{"compound": "perovskite YTiO3", "space_group": "Pnma", "system": "W substituting for Ti, 1 in 8", "method": "r2SCAN", "lattice parameter along the a axis [angstrom]": 5.746, "unit-cell parameter b [angstrom]": 7.608, "length of lattice vector c [angstrom]": 5.304, "mean dopant–neighbour distance over the 6 closest atoms [angstrom]": 2.080, "relative change in mean atomic volume [%]": 0.794}
{"compound": "BaTa2As2O11", "space_group": "R-3m", "system": "Ge substituting for As, 25% Ge", "method": "r2SCAN", "lattice parameter along the a axis [angstrom]": 5.477, "length of lattice vector c [angstrom]": 28.84, "relative change in mean atomic volume [%]": 0.387}
{"compound": "YPdSn", "space_group": "#157", "method": "r2SCAN", "lattice parameter along the a axis [angstrom]": 7.513, "length of lattice vector c [angstrom]": 3.999}
{"compound": "LaCrAs₂", "system": "(11-20) film, about 8 Å thick (on the ordered crystal's own axes)", "method": "PBEsol", "lattice parameter along the a axis [angstrom]": 6.414, "unit-cell parameter b [angstrom]": 6.954, "mean nearest-neighbor separation [angstrom]": 2.589, "vertical distance between the top and bottom atoms [angstrom]": 6.151}
{"compound": "KMo2O2Cl7", "space_group": "C2/c", "system": "Se substituting for Cl (site 4 of 4), 1 in 14", "method": "HSE06", "lattice parameter along the a axis [angstrom]": 11.29, "unit-cell parameter b [angstrom]": 11.94, "length of lattice vector c [angstrom]": 10.85, "mean distance between the dopant and the closest atom [angstrom]": 2.235, "relative change in mean atomic volume [%]": 1.561}
{"compound": "MgZn₃O₄", "system": "(100) film, about 11 Å thick", "method": "PBEsol", "lattice parameter along the a axis [angstrom]": 4.252, "unit-cell parameter b [angstrom]": 8.512, "mean nearest-neighbor separation [angstrom]": 2.109, "vertical distance between the top and bottom atoms [angstrom]": 8.565}
{"compound": "NpTe (neptunium monotelluride)", "space_group": "#221", "system": "Te-site Se (Se_Te), 1 in 16", "method": "PBEsol", "lattice parameter along the a axis [angstrom]": 3.683, "mean dopant–neighbour distance over the 8 closest atoms [angstrom]": 3.128, "relative change in mean atomic volume [%]": -0.956}
{"compound": "KP₂BiS₆", "space_group": "#4", "method": "HSE06", "lattice parameter along the a axis [angstrom]": 6.713, "unit-cell parameter b [angstrom]": 7.697, "length of lattice vector c [angstrom]": 10.04}
{"compound": "Cu₂Al₂Se₃Te", "space_group": "#5", "method": "HSE06", "lattice parameter along the a axis [angstrom]": 12.59, "unit-cell parameter b [angstrom]": 5.738, "length of lattice vector c [angstrom]": 5.759, "lattice angle β of the conventional cell [deg]": 116.4}
{"compound": "InGa₂Te₄", "space_group": "#82", "method": "PBEsol", "lattice parameter along the a axis [angstrom]": 6.101, "length of lattice vector c [angstrom]": 11.93}
{"compound": "CrB-type manganese monoboride", "system": "Mn-site Lu (Lu_Mn), 8.33% Lu", "method": "r2SCAN", "lattice parameter along the a axis [angstrom]": 3.037, "unit-cell parameter b [angstrom]": 7.840, "length of lattice vector c [angstrom]": 2.971, "mean dopant–neighbour distance over the 7 closest atoms [angstrom]": 2.373, "relative change in mean atomic volume [%]": 5.996}
{"compound": "La₂ScIr₄Ga₃", "space_group": "#21", "method": "r2SCAN", "lattice parameter along the a axis [angstrom]": 6.008, "unit-cell parameter b [angstrom]": 6.009, "length of lattice vector c [angstrom]": 10.82}
{"compound": "VW₂Si₆", "space_group": "#139", "system": "vanadium-site Ta (Ta_V), 1 in 4", "method": "r2SCAN", "lattice parameter along the a axis [angstrom]": 3.194, "length of lattice vector c [angstrom]": 23.47, "mean dopant–neighbour distance over the 10 closest atoms [angstrom]": 2.628, "relative change in mean atomic volume [%]": 1.241}
{"compound": "Ga2Al3N5", "space_group": "Imm2", "system": "Zn substituting for Al (site 2 of 2), 1 in 15", "method": "r2SCAN", "lattice parameter along the a axis [angstrom]": 3.133, "unit-cell parameter b [angstrom]": 15.69, "length of lattice vector c [angstrom]": 4.418, "mean dopant–neighbour distance over the 4 closest atoms [angstrom]": 2.000, "relative change in mean atomic volume [%]": 0.570}
{"compound": "YSc₂In₃Te₆", "space_group": "#12", "system": "Te-site I (I_Te) (site 1 of 2), 1 in 18", "method": "r2SCAN", "lattice parameter along the a axis [angstrom]": 7.455, "unit-cell parameter b [angstrom]": 12.84, "length of lattice vector c [angstrom]": 8.417, "mean dopant–neighbour distance over the 6 closest atoms [angstrom]": 3.346, "relative change in mean atomic volume [%]": 0.865}
{"compound": "Ca₄PdN₂", "space_group": "#63", "system": "N-site As (As_N), 25% As", "method": "r2SCAN", "lattice parameter along the a axis [angstrom]": 3.702, "unit-cell parameter b [angstrom]": 12.35, "length of lattice vector c [angstrom]": 13.10, "mean dopant–neighbour distance over the 6 closest atoms [angstrom]": 2.928, "relative change in mean atomic volume [%]": 9.551}
{"compound": "stibnite antimony(III) sulfide", "space_group": "#62", "observed": "a = 11.311, b = 3.836, c = 11.229 Å (diffraction, on the paper's own axes), density = 4.6 g/cm³ (293 K)", "method": "r2SCAN+D3(BJ)", "lattice parameter along the a axis [angstrom]": 11.44, "unit-cell parameter b [angstrom]": 3.834, "length of lattice vector c [angstrom]": 11.16, "crystallographic density Dx [g/cc]": 4.610, "mean nearest-neighbor separation [angstrom]": 2.506, "mean spacing of neighbouring layers [angstrom]": 5.718}
{"compound": "Li4Cl3Br", "space_group": "Pm-3m", "system": "Ag substituting for Li (next to 6 Cl), 1 in 16", "method": "HSE06", "lattice parameter along the a axis [angstrom]": 5.251, "mean dopant–neighbour distance over the 6 closest atoms [angstrom]": 2.742, "relative change in mean atomic volume [%]": 2.230}
{"compound": "Ti₆As₂O", "space_group": "#12", "method": "r2SCAN", "lattice parameter along the a axis [angstrom]": 9.961, "unit-cell parameter b [angstrom]": 3.350, "length of lattice vector c [angstrom]": 7.867, "crystallographic density Dx [g/cc]": 5.733, "mean nearest-neighbor separation [angstrom]": 2.314, "lattice angle β of the conventional cell [deg]": 91.22}
{"compound": "Ti₄GeN₃", "space_group": "#194", "system": "Ge-site Sn (Sn_Ge), 25% Sn", "method": "r2SCAN", "lattice parameter along the a axis [angstrom]": 3.017, "length of lattice vector c [angstrom]": 22.88, "mean dopant–neighbour distance over the 12 closest atoms [angstrom]": 2.971, "relative change in mean atomic volume [%]": 1.604}
{"compound": "AgAlTe2", "system": "(010) film, about 9 Å thick ({110} on the underlying cubic axes)", "method": "PBEsol", "lattice parameter along the a axis [angstrom]": 4.411, "unit-cell parameter b [angstrom]": 6.217, "mean nearest-neighbor separation [angstrom]": 2.598, "vertical distance between the top and bottom atoms [angstrom]": 6.969}
{"compound": "rock-salt ScSe", "space_group": "Fm-3m", "observed": "a = 5.398 Å (NaCl type, 298 K)", "method": "r2SCAN", "lattice parameter along the a axis [angstrom]": 5.469}
{"compound": "CdHg₂Zn₃S₆", "space_group": "#156", "system": "Zn-site Ga (Ga_Zn) (site 2 of 3), 1 in 9", "method": "r2SCAN", "lattice parameter along the a axis [angstrom]": 3.991, "length of lattice vector c [angstrom]": 19.95, "mean dopant–neighbour distance over the 4 closest atoms [angstrom]": 2.363, "relative change in mean atomic volume [%]": 1.447}
{"compound": "Co₂NiCuAl₄", "space_group": "#99", "system": "Ni-site Fe (Fe_Ni), 1 in 4", "method": "r2SCAN", "remark": "doubtful", "lattice parameter along the a axis [angstrom]": 2.867, "length of lattice vector c [angstrom]": 11.54, "mean dopant–neighbour distance over the 8 closest atoms [angstrom]": 2.473, "relative change in mean atomic volume [%]": 0.266}